filled skutterudite LaRu$_{4}$Sb$_{12}$ was studied in rev-vdW-DF2, where its lattice constant a equals 9.353 Å. In the lab, it shows a = 9.27 Å (X-ray diffraction). Within DFT (PBEsol), BaV$_{2}$O$_{5}$(SeO$_{3}$) in Pnma is found to have a lattice constant a of 13.945 Å, a lattice constant b of 5.356 Å and a lattice constant c of 8.966 Å. When it is measured, a = 13.929, b = 5.379, c = 8.985 Å (296 K, diffraction, on the paper's own axes). Within hybrid DFT (HSE06), C15 Laves phase CeIr$_{2}$ is found to have a lattice constant a of 7.632 Å. In experiments on CeIr2 (Fd-3m), a = 7.571 Å (C15 Cu2Mg type). spodumene (LiAlSi$_{2}$O$_{6}$) was studied in DFT (PBEsol), where its volume equals 10 Å³ per atom. As measured, it has a volume of 9.71 Å³/atom (54 K, diffraction). Within DFT (PBE), Cu3SbSe4 in I-42m is found to have an isotropic shear modulus of 20.4 GPa, an isotropic Young's modulus of 54.7 GPa, an isotropic Poisson's ratio of 0.344, an elastic constant C11 of 76.7 GPa, an elastic constant C12 of 49.8 GPa and an elastic constant C13 of 49.4 GPa. Experiment gives Cu3SbSe4 (I-42m) a shear modulus of 19 GPa (298 K), a Young's modulus of 53 GPa (298 K) and a Poisson's ratio of 0.3 (polycrystal, 96.6% dense, 295 K, from measured sound velocities). double perovskite Cs$_{2}$NaFeCl$_{6}$ was studied in DFT (PBE), where its highest phonon at Γ with LO-TO splitting equals 266 cm⁻¹. Within vdW-DF2, Cu$_{12}$Sb$_{4}$S$_{13}$ in I$\bar{4}$3m is found to have a lattice constant a of 10.788 Å. Experiment gives Cu12Sb4S13 (I-43m) a = 10.327 Å (tetrahedrite, 298 K, X-ray diffraction). Within PBE0, Ga$_{2}$SnGeS$_{6}$ in Fdd2 is found to have a calculated least direct gap of 2.80 eV. B2 ScAl in Pm-3m was studied in r2SCANh, where its volume equals 19 Å³ per atom. Within SCAN, MnB$_{4}$ in P2$_{1}$/c is found to have a volume of 7 Å³ per atom. When MnB4 (C2/m) is measured, the volume is 7.33 Å³/atom (diffraction). Within BEEF-vdW, Rb$_{3}$Ta$_{2}$AsS$_{11}$ in Cc is found to have a lattice constant a of 14.869 Å, a lattice constant b of 13.375 Å, a lattice constant c of 9.916 Å and a cell angle β of 98.05 degrees. Within B3LYP, hexagonal FeGe in P6/mmm is found to have a net moment of 1.3 μB per atom. Measurements on FeGe (cubic B20, P213) find a saturation moment per atom of 0.5 μB. cyanospinel K$_{2}$Cd(CN)$_{4}$ was studied in PBE+D3, where its elastic constant C33 equals 20.5 GPa, its elastic constant C44 equals 2.2 GPa and its elastic constant C66 equals 2.2 GPa. BiSbTeSe$_{2}$ in R3m was studied in r2SCANh, where its energy of formation equals -0.3 eV per atom. Ni$_{2}$Mo$_{3}$O$_{8}$ in P6$_{3}$mc was studied in HSE06+D3 (remark: D3 may have made this false), where its energy of formation equals -1.8 eV per atom. Within optB88-vdW, YbCl$_{2}$ in Pbca is found to have a lattice constant a of 6.639 Å, a lattice constant b of 12.929 Å and a lattice constant c of 6.915 Å. Measurements on YbCl2 (Pbca) find a = 6.7, b = 13.18, c = 6.96 Å (diffraction, on the paper's own axes). TaPt$_{3}$ in P2$_{1}$/m was studied in HSE06+D3, where its lattice constant a equals 4.825 Å, its lattice constant b equals 5.478 Å, its lattice constant c equals 9.181 Å and its cell angle β equals 100.72 degrees. Within r2SCAN0, orthorhombic Ba2SiO4 in Pnma (on the r2SCAN structure) is found to have a calculated least direct gap of 7.53 eV. Within revPBE+D3, Re2C in P63/mmc is found to have an energy of formation of -0.1 eV per atom. Within r2SCAN+D4, O3-LiVO$_{2}$ is found to have a longitudinal speed of sound of 7.65 km/s, a transverse speed of sound of 4.52 km/s and a Debye temperature of 719 K. KPb$_{2}$Cl$_{5}$ in P2$_{1}$/c was studied in HSE06+D3 (remark: it relaxed far from the starting structure), where its lattice constant a equals 8.765 Å, its lattice constant b equals 7.835 Å, its lattice constant c equals 12.390 Å and its cell angle β equals 89.99 degrees. Li$_{2}$Pt$_{3}$B in P4$_{3}$32 was studied in vdW-DF-cx, where its volume equals 13 Å³ per atom. When Li2Pt3B (P4332) is measured, the volume is 12.84 Å³/atom (diffraction). Within revPBE, scheelite-type NaIO$_{4}$ in I4$_{1}$/a is found to have an energy of formation of -0.5 eV per atom. In experiments on it, the formation enthalpy is -429.3 kJ/mol (298.15 K). Within HSEsol, spinel MnCr$_{2}$S$_{4}$ in Fd$\bar{3}$m is found to have a volume of 18 Å³ per atom. Measurements on MnCr2S4 (Fd-3m) find a volume of 18.45 Å³/atom (diffraction). Within BLYP, Al2SiO4(OH)2 in Pnma is found to have a calculated least direct gap of 5.24 eV. Within DFT (r2SCAN), pyrite-type RhSe$_{2}$ is found to have a cohesive energy of 3.95 eV per atom. PbFeO(BO$_{3}$) in Pnma was studied in MS2 (remark: in its own antiferromagnetic order), where its net moment equals 0.0 μB per atom. Within DFT (r2SCAN), calcite-type FeBO$_{3}$ is found to have a cohesive energy of 5.99 eV per atom. Within DFT (LDA), L21 Ru$_{2}$TiSi is found to have an energy of formation of -0.9 eV per atom. lacunar spinel AlV$_{4}$S$_{8}$ in F$\bar{4}$3m was studied in HSEsol, where its lattice constant a equals 9.707 Å. As measured, AlV4S8 (F-43m) has a = 9.688 Å (single crystal, single-crystal X-ray diffraction). Within BEEF-vdW, cubic Ru4PrP12 in #204 (remark: 4f moments left out) is found to have a net moment of 0.0 μB per atom. CoSb$_{2}$O$_{6}$ in P4$_{2}$/mnm was studied in BEEF-vdW, where its spin moment of Co equals 2.54 μB. When it is measured, the ordered moment is 3.3 μB (for Co, give or take 0.2, extrapolated to 0 K, by neutron diffraction).